Calculated properties

Crystal & experimental value & Functional & Volume [Å³ per atom] \\
\hline
cubic In$_{2}$Ge$_{2}$O$_{7}$ & In2Ge2O7 (C2/m): volume 12.73 Å³/atom (300 K, diffraction) & MACE-MPA-0+D3(BJ) (machine-learned potential) & 11 \\